formula	space group	functional	result	measured
SnLi2STe2	P3m1, #156	PET-OMAD-S (machine-learned potential)	elastic modulus C44 21.75 GPa; Poisson's ratio (Hill) 0.341; polycrystalline longitudinal sound velocity 3.283 km s⁻¹; transverse wave speed c_T in a polycrystalline solid 1.614 km s⁻¹; Debye temperature Θ_D from the average sound velocity 190.7 K	-
W2CrFe	Fm-3m	HSE06 hybrid DFT	elastic modulus C44 130.4 GPa; largest atomic spin magnetic moment 2.897 μ_B; Poisson's ratio (Hill) 0.286; polycrystalline longitudinal sound velocity 5.215 km s⁻¹; transverse wave speed c_T in a polycrystalline solid 2.855 km s⁻¹; Debye temperature Θ_D from the average sound velocity 394.2 K	-
SnZnCuAgTe4	I-4, #82	DFT (PBEsol)	elastic modulus C44 25.39 GPa; Poisson's ratio (Hill) 0.338; polycrystalline longitudinal sound velocity 3.488 km s⁻¹; transverse wave speed c_T in a polycrystalline solid 1.724 km s⁻¹; Debye temperature Θ_D from the average sound velocity 186.4 K	-
Mg3Cd2SSe4	R3m, #160	MACE-MPA-0 (machine-learned potential)	elastic modulus C44 14.21 GPa; Poisson's ratio (Hill) 0.340; polycrystalline longitudinal sound velocity 4.163 km s⁻¹; transverse wave speed c_T in a polycrystalline solid 2.048 km s⁻¹; Debye temperature Θ_D from the average sound velocity 226.6 K	-
LiNbO3-type magnesium metatitanate	-	PET-OMAD-S (machine-learned potential)	elastic modulus C44 65.30 GPa; Poisson's ratio (Hill) 0.310; polycrystalline longitudinal sound velocity 8.179 km s⁻¹; transverse wave speed c_T in a polycrystalline solid 4.293 km s⁻¹; Debye temperature Θ_D from the average sound velocity 660.5 K	MgTiO3 (R-3): Debye temperature 687 K (from elastic constants, from the density and sound velocities measured by Liebermann); MgTiO3 (ilmenite structure, R-3): longitudinal speed of sound 8.38 km/s (polycrystal), transverse speed of sound 4.49 km/s (polycrystal)
SrBa2Sb2	P-3m1, #164	PET-MAD-S 1.6 (machine-learned potential)	elastic modulus C44 18.19 GPa; Poisson's ratio (Hill) 0.269; polycrystalline longitudinal sound velocity 3.280 km s⁻¹; transverse wave speed c_T in a polycrystalline solid 1.844 km s⁻¹; Debye temperature Θ_D from the average sound velocity 174.6 K	-
Zn6AuCa2	P-3m1, #164	SevenNet-l3i5 (machine-learned potential)	elastic modulus C44 19.33 GPa; Poisson's ratio (Hill) 0.407; polycrystalline longitudinal sound velocity 3.376 km s⁻¹; transverse wave speed c_T in a polycrystalline solid 1.336 km s⁻¹; Debye temperature Θ_D from the average sound velocity 168.2 K	-
Ti2PdSi2	P4/mbm	PET-OMat-S (machine-learned potential)	elastic modulus C44 109.4 GPa; Poisson's ratio (Hill) 0.243; polycrystalline longitudinal sound velocity 6.932 km s⁻¹; transverse wave speed c_T in a polycrystalline solid 4.038 km s⁻¹; Debye temperature Θ_D from the average sound velocity 542.1 K	-
InAuMg	F-43m, #216	SOGGA	elastic modulus C44 22.80 GPa; isotropically averaged Drude plasma energy 7.599 eV; ⟨ρλ⟩ (orientational average) 9.837 10⁻¹⁶ Ω m²; Poisson's ratio (Hill) 0.367; polycrystalline longitudinal sound velocity 3.520 km s⁻¹; transverse wave speed c_T in a polycrystalline solid 1.615 km s⁻¹	-
Ga2AlAs2Sb	P3m1, #156	DFT (PBEsol)	elastic modulus C44 31.28 GPa; Poisson's ratio (Hill) 0.265; H_V (empirical estimate) 5.142 GPa; polycrystalline longitudinal sound velocity 4.668 km s⁻¹; transverse wave speed c_T in a polycrystalline solid 2.640 km s⁻¹; Debye temperature Θ_D from the average sound velocity 299.7 K	-
Al3Pt2Ru2Ti	P4mm, #99	MACE-MPA-0 (machine-learned potential)	elastic modulus C44 94.04 GPa; Poisson's ratio (Hill) 0.337; polycrystalline longitudinal sound velocity 5.355 km s⁻¹; transverse wave speed c_T in a polycrystalline solid 2.658 km s⁻¹; Debye temperature Θ_D from the average sound velocity 366.3 K	-
AlInBP3	P3m1, #156	DFT (PBEsol)	elastic modulus C44 38.38 GPa; Poisson's ratio (Hill) 0.284; H_V (empirical estimate) 6.631 GPa; polycrystalline longitudinal sound velocity 6.370 km s⁻¹; transverse wave speed c_T in a polycrystalline solid 3.496 km s⁻¹; Debye temperature Θ_D from the average sound velocity 435.5 K	-
Al2MgTe4	R-3m, #166	PET-MAD-S 1.6+D3(BJ) (machine-learned potential)	elastic modulus C44 10.85 GPa; Poisson's ratio (Hill) 0.278	-
AlTi2NbB	P4/mmm, #123	PET-MAD-S 1.6 (machine-learned potential)	elastic modulus C44 60.43 GPa; Poisson's ratio (Hill) 0.260; polycrystalline longitudinal sound velocity 7.335 km s⁻¹; transverse wave speed c_T in a polycrystalline solid 4.175 km s⁻¹; Debye temperature Θ_D from the average sound velocity 552.4 K	-
Cd4S2SeTe	P3m1, #156	BEEF-vdW	elastic modulus C44 11.97 GPa; Poisson's ratio (Hill) 0.352; polycrystalline longitudinal sound velocity 3.474 km s⁻¹; transverse wave speed c_T in a polycrystalline solid 1.658 km s⁻¹; Debye temperature Θ_D from the average sound velocity 178.5 K	-
BaAgGa3	I-4m2	PET-MAD-S 1.6 (machine-learned potential)	elastic modulus C44 39.66 GPa; Poisson's ratio (Hill) 0.246; polycrystalline longitudinal sound velocity 3.711 km s⁻¹; transverse wave speed c_T in a polycrystalline solid 2.155 km s⁻¹; Debye temperature Θ_D from the average sound velocity 251.4 K	-
AgNaPo	P4/nmm, #129	PBEsol+D3(BJ)-ATM+SOC	elastic modulus C44 0.93 GPa; Poisson's ratio (Hill) 0.415	-
Al3IrCa3Si2	P-62m, #189	MACE-MPA-0 (machine-learned potential)	elastic modulus C44 71.07 GPa; Poisson's ratio (Hill) 0.235; polycrystalline longitudinal sound velocity 5.947 km s⁻¹; transverse wave speed c_T in a polycrystalline solid 3.501 km s⁻¹; Debye temperature Θ_D from the average sound velocity 426.1 K	-
Lu4S	R-3m, #166	MACE-MPA-0 (machine-learned potential)	elastic modulus C44 17.76 GPa; Poisson's ratio (Hill) 0.325; polycrystalline longitudinal sound velocity 3.053 km s⁻¹; transverse wave speed c_T in a polycrystalline solid 1.554 km s⁻¹; Debye temperature Θ_D from the average sound velocity 174.5 K	-
Pt3Zr2Ca	P4/mmm, #123	MACE-MPA-0 (machine-learned potential)	elastic modulus C44 33.83 GPa; Poisson's ratio (Hill) 0.348; polycrystalline longitudinal sound velocity 3.714 km s⁻¹; transverse wave speed c_T in a polycrystalline solid 1.791 km s⁻¹; Debye temperature Θ_D from the average sound velocity 219.9 K	-
Ga2PtRu	P4/mmm, #123	PET-OMat-S (machine-learned potential)	elastic modulus C44 65.62 GPa; Poisson's ratio (Hill) 0.332; polycrystalline longitudinal sound velocity 4.672 km s⁻¹; transverse wave speed c_T in a polycrystalline solid 2.344 km s⁻¹; Debye temperature Θ_D from the average sound velocity 321.5 K	-
LuGeS	P4/nmm, #129	MACE-MPA-0 (machine-learned potential)	elastic modulus C44 48.21 GPa; Poisson's ratio (Hill) 0.249; polycrystalline longitudinal sound velocity 4.534 km s⁻¹; transverse wave speed c_T in a polycrystalline solid 2.622 km s⁻¹; Debye temperature Θ_D from the average sound velocity 322.7 K	-
In4Al2P3Sb3	P3m1	DFT (PBEsol)	elastic modulus C44 23.93 GPa; Poisson's ratio (Hill) 0.292; H_V (empirical estimate) 4.094 GPa; polycrystalline longitudinal sound velocity 4.392 km s⁻¹; transverse wave speed c_T in a polycrystalline solid 2.379 km s⁻¹; Debye temperature Θ_D from the average sound velocity 260.1 K	-
TiNb5CN5	P3m1, #156	PET-OMat-S (machine-learned potential)	elastic modulus C44 164.3 GPa; Poisson's ratio (Hill) 0.235; polycrystalline longitudinal sound velocity 8.527 km s⁻¹; transverse wave speed c_T in a polycrystalline solid 5.017 km s⁻¹; Debye temperature Θ_D from the average sound velocity 743.8 K	-
GaCu2BSe4	I-4, #82	PET-MAD-S 1.6 (machine-learned potential)	elastic modulus C44 48.68 GPa; Poisson's ratio (Hill) 0.286; polycrystalline longitudinal sound velocity 4.662 km s⁻¹; transverse wave speed c_T in a polycrystalline solid 2.553 km s⁻¹; Debye temperature Θ_D from the average sound velocity 315.7 K	-
BaAg2GaS4	I-42m	MACE-MPA-0 (machine-learned potential)	elastic modulus C44 18.52 GPa; Poisson's ratio (Hill) 0.316; polycrystalline longitudinal sound velocity 3.932 km s⁻¹; transverse wave speed c_T in a polycrystalline solid 2.039 km s⁻¹; Debye temperature Θ_D from the average sound velocity 236.9 K	-
V2Mo4C3	P31m, #157	SevenNet-l3i5 (machine-learned potential)	elastic modulus C44 81.21 GPa; Poisson's ratio (Hill) 0.338; polycrystalline longitudinal sound velocity 6.383 km s⁻¹; transverse wave speed c_T in a polycrystalline solid 3.154 km s⁻¹; Debye temperature Θ_D from the average sound velocity 458.6 K	-
InMo2C	R3m, #160	PET-MAD-S 1.6 (machine-learned potential)	elastic modulus C44 83.74 GPa; Poisson's ratio (Hill) 0.292; polycrystalline longitudinal sound velocity 5.601 km s⁻¹; transverse wave speed c_T in a polycrystalline solid 3.036 km s⁻¹; Debye temperature Θ_D from the average sound velocity 411.5 K	-
Cu3Y2Si	R-3m, #166	PET-OMat-S (machine-learned potential)	elastic modulus C44 36.06 GPa; Poisson's ratio (Hill) 0.306; polycrystalline longitudinal sound velocity 4.715 km s⁻¹; transverse wave speed c_T in a polycrystalline solid 2.493 km s⁻¹; Debye temperature Θ_D from the average sound velocity 322.7 K	-
Mg4RhNi	P4/mmm	SevenNet-l3i5 (machine-learned potential)	elastic modulus C44 40.62 GPa; Poisson's ratio (Hill) 0.318; polycrystalline longitudinal sound velocity 4.375 km s⁻¹; transverse wave speed c_T in a polycrystalline solid 2.262 km s⁻¹; Debye temperature Θ_D from the average sound velocity 293.3 K	-
CoTiSi	P4/nmm, #129	SevenNet-l3i5 (machine-learned potential)	elastic modulus C44 42.77 GPa; Poisson's ratio (Hill) 0.355; polycrystalline longitudinal sound velocity 6.211 km s⁻¹; transverse wave speed c_T in a polycrystalline solid 2.946 km s⁻¹; Debye temperature Θ_D from the average sound velocity 416.2 K	-
Zn5S4Te	R3m, #160	Stillinger-Weber (force field)	elastic modulus C44 25.12 GPa; Poisson's ratio (Hill) 0.352; polycrystalline longitudinal sound velocity 5.863 km s⁻¹; transverse wave speed c_T in a polycrystalline solid 2.802 km s⁻¹; Debye temperature Θ_D from the average sound velocity 335.9 K	-